brookite (titanium dioxide) by r2SCAN → a 5.151 angstrom, b-axis lattice constant 9.195 angstrom, cell parameter along the c axis 5.459 angstrom, calculated density 4.104 g/cm3, mean NN distance 1.889 angstrom, shortest center-to-vertex distance in the O coordination polyhedron 1.871 angstrom; vs experiment: a = 9.19 Å (oP24, on the paper's own axes), density = 4.14 g/cm³ (brookite, printed as specific gravity)
VMnAl$_2$ (#123), -1.5% biaxial strain parallel to (001) by HISS → net spin moment 0.98 μB/atom
ordered Sc$_{0.5}$In$_{0.5}$N (#166) by TPSS → cell volume per atom 12.2 Å³ per atom
L12 titanium trialuminide (#221) by MACE-MPA-0 (machine-learned potential) → E$_{form}$ -0.39 eV per atom; vs experiment: TiAl3 (I4/mmm): formation enthalpy = -148 kJ/mol (at 298 K, by direct reaction calorimetry)
C$_6$H$_{11}$NO$_2$ (#33), at p = 2 GPa by HSE06+D3 → theoretical direct band gap 6.541 eV, m$_h$* (harmonic average over directions) 1.789 m₀
C$_3$H$_3$BrO$_2$ (#36), at p = 2 GPa by DD-r2SCANH → theoretical E$_g$ 5.36 eV
AuAg (#166) by EAM (force field) → energy relative to the P21/m phase -11.90 meV atom⁻¹
CoTiCl$_6$ (#148) by r2SCAN (remark: doubtful: two programs disagree under PBEsol) → extinction coefficient at 589 nm 0.632
MnTi2Se4 (C2/m), spins up-up-down by WC → net spin moment 0.16 μB/atom
rutile magnesium fluoride, -2% biaxial strain parallel to (001) by r2SCAN (remark: without LO-TO splitting) → highest phonon wavenumber at q = 0 (without LO–TO splitting) 556 cm^-1; vs experiment: unstrained MgF2 (P42/mnm): highest zone-centre phonon = 515 cm⁻¹ (polarized Raman scattering at room temperature)
NaIn$_2$Br$_3$ (#12), ordering with C2 symmetry, 50% of pairs unlike by SevenNet-l3i5 (machine-learned potential) → E$_{form}$ -1.04 eV per atom
LuVAsO (Pmma) by r2SCAN → a 5.721 angstrom, b-axis lattice constant 4.063 angstrom, cell parameter along the c axis 6.158 angstrom, calculated density 7.351 g/cm3, mean NN distance 2.254 angstrom
SrPd$_2$AsP$_3$ (#44), -0.8% biaxial strain parallel to (010) by PET-OMat-S (machine-learned potential) → strain energy E$_s$ 1.155 meV atom⁻¹, average in-plane stress (σ$_{xx}$ + σ$_{yy}$)/2 (tensile > 0) -1.155 GPa
hexagonal W₃ReS₈ (#187), +1.5% biaxial strain in the (0001) plane, other dimensions held by rev-vdW-DF2 → density of states within about 0.4 eV of the Fermi energy 0.300 states/eV per atom, strain energy E$_s$ 4.970 meV atom⁻¹, average in-plane stress (σ$_{xx}$ + σ$_{yy}$)/2 (tensile > 0) 3.028 GPa
CO2 (P42/mnm), at 2 GPa by HSE06 → theoretical E$_g$ 8.50 eV
Co$_2$Pd$_2$Mn (#107) by PET-OMat-S (machine-learned potential) (remark: without LO-TO splitting) → highest phonon wavenumber at q = 0 (without LO–TO splitting) 253 cm^-1
BaLaNiSbO$_6$ (#8), at p = 4 GPa by HSE06 → a 9.746 angstrom, b-axis lattice constant 5.634 angstrom, cell parameter along the c axis 5.676 angstrom, calculated density 7.234 g/cm3, mean NN distance 2.086 angstrom, shortest center-to-vertex distance in the Sb coordination polyhedron 1.958 angstrom
LiAg2NiO3 (P1) by PBE+U → E$_{form}$ -0.82 eV per atom
TiCr$_5$Al$_2$ (#115) by PET-OMat-S (machine-learned potential) → shear modulus (VRH average) 75.95 GPa, isotropic Young's modulus in the Voigt–Reuss–Hill (VRH) scheme 191.9 GPa, elastic tensor component C$_{11}$ 259.2 GPa, elastic tensor component C$_{12}$ 49.23 GPa, elastic tensor component C$_{13}$ 90.64 GPa, elastic tensor component C$_{33}$ 237.9 GPa
ordered EuS$_{0.5}$Te$_{0.5}$ (#123), +3% axial strain in the [100] direction by SevenNet-l3i5 (machine-learned potential) → strain energy E$_s$ 4.186 meV atom⁻¹, tension-positive uniaxial stress 1.449 GPa
La$_3$AgO$_6$ (#10), constrained to the La$_3$CuO$_6$ lattice by GW (G₀W₀@r2SCAN) → theoretical direct band gap 2.973 eV
YFe$_2$N$_6$ (#191) by WC (remark: doubtful) → density of states within about 0.2 eV of the Fermi energy 0.278 states/eV per atom
Rh$_4$Ni$_3$PtGe$_4$ (#215), at p = 6 GPa by OFR2 → density of states within about 0.4 eV of the Fermi energy 0.443 states/eV per atom
Pb3CdSSe3 (Imm2), +2% uniaxial strain along [100] by mTASK → theoretical direct band gap 2.168 eV
Zr$_4$CoRh$_5$Sn$_4$ (#6) by r2SCAN → spin polarisation in the vicinity of the Fermi level 30.65 %, largest single-site spin moment (m$_{max}$) 1.177 μB
ScMnAsO (P4/nmm), spins 90° spiral by LDA (remark: doubtful: it includes the strain energy of another functional's geometry) → E − E(FM start) 73.37 meV per Mn atom
SrMg$_2$P$_2$ (#139), constrained to the BaMg$_2$P$_2$ lattice by LMBJ → electron effective mass m* 0.34 m₀
Ti2Ir4Ni2B (I4/mmm) by HSE06 → theoretical E$_g$ 0.00 eV
AgCuCoSn (#47), +1.5% [010]/[100] shear strain by PBEsol → theoretical E$_g$ 0.00 eV
TaNbVN$_3$ (#156), +1% biaxial strain parallel to (0001) by PBEsol → cell volume per atom 10.1 Å³ per atom
ordered Si$_{0.5}$Ge$_{0.1}$Sn$_{0.4}$ (#160) by r2SCAN → a 4.190 angstrom, cell parameter along the c axis 51.22 angstrom, calculated density 4.400 g/cm3, mean NN distance 2.451 angstrom
ZnTiPt6 (P4/mmm) by PBEsol → E$_{form}$ -0.66 eV per atom